Zn2BaKAs2 (P6_3/mmc, hexagonal) by DFT-r2SCAN -> density 4.78 g/cm³, energy above competing phases 84 meV/atom, cohesive energy 2.64 eV/atom, states at Fermi level 0.35 per eV per atom
Ba3InS4Br (P-43m) by DFT-r2SCAN -> energy of formation -1.9 eV per atom
Al4SmLi3 (I-42d, tetragonal) by the learned potential PET-OMat, at its own relaxed structure and not DFT's -> volume, as a learned potential alone relaxes it 18.10 Å³ per atom, formation energy, as a learned potential alone relaxes it -0.187 eV per atom, energy above rivals, as a learned potential alone relaxes it 127 meV per atom
K3OCl (Cmcm, orthorhombic) by DFT-r2SCAN -> density 2.13 g/cm³, cohesive energy 2.91 eV/atom
Hf2BiKO6 (Pmc2_1, orthorhombic) by DFT-PBE -> volume 14 Å³ per atom
LuRbSiO4 (P2_1, monoclinic) by DFT-HSE06 -> calculated least direct gap 6.27 eV, density 5.28 g/cm³, energy above competing phases 52 meV/atom
BeS2O7 (P-42_1m, tetragonal) by DFT-HSE06 -> calculated least direct gap 8.14 eV
Al2SrSe4 (I-4, tetragonal) by r2SCAN+rVV10 -> calculated band gap 3.5 eV
AlFeBe2O4 (P-3m1, trigonal) by r2SCAN+U -> bulk modulus 201 GPa
GaPd2 (Pnma, orthorhombic) by DFT-PBE -> net moment 0.0 μB per atom
CsNO2 (Imm2, orthorhombic) by r2SCAN+rVV10 -> density 3.03 g/cm³, cohesive energy 3.82 eV/atom [measured: CsNO2 (cubic, Pm-3m): density 3.5 g/cm³]
Ag4Lu (I4/m, tetragonal) by DFT-r2SCAN -> volume 19 Å³ per atom [measured: volume 18.50 Å³/atom (diffraction)]
GeP2 (C2/m) by DFT-r2SCAN -> density 3.28 g/cm³, cohesive energy 3.57 eV/atom
Ag3Au3Sb2S6 (P1) by r2SCAN+rVV10 -> density 7.22 g/cm³, cohesive energy 3.38 eV/atom
U2Ca4O9 (C2/c, monoclinic) by DFT-r2SCAN -> largest atomic moment 0.87 μB, magnetisation 0.00 T, lead of parallel spins over the best other order -4 meV per magnetic atom
SnRb3F5 (I4cm, tetragonal) by DFT-PBE -> energy of formation -2.5 eV per atom
Al2AgCl7 (C2, monoclinic) by r2SCAN+rVV10 -> volume 26 Å³ per atom
AgLiO2 (Imm2, orthorhombic) by r2SCAN+rVV10 -> volume 12 Å³ per atom
IrSbP (P21/c) by HSE06 with spin-orbit coupling -> calculated band gap 1.4 eV
Ti3La2Ba3O12 (R3, rhombohedral), nonmagnetic calculation by r2SCAN+U -> density 5.58 g/cm³
La4O4(O2)F2 (Cmm2) by DFT-r2SCAN -> energy above competing phases 101 meV/atom
CuCaSr (Pnma, orthorhombic) by DFT-PBE -> net moment 0.0 μB per atom
Rb2CrW2O8 (C2/m) by DFT-r2SCAN -> largest atomic moment 3.03 μB, magnetisation 0.00 T, lead of parallel spins over the best other order -7 meV per magnetic atom
KCuAu2S2 (P2/c) by DFT-HSE06 -> calculated least direct gap 2.44 eV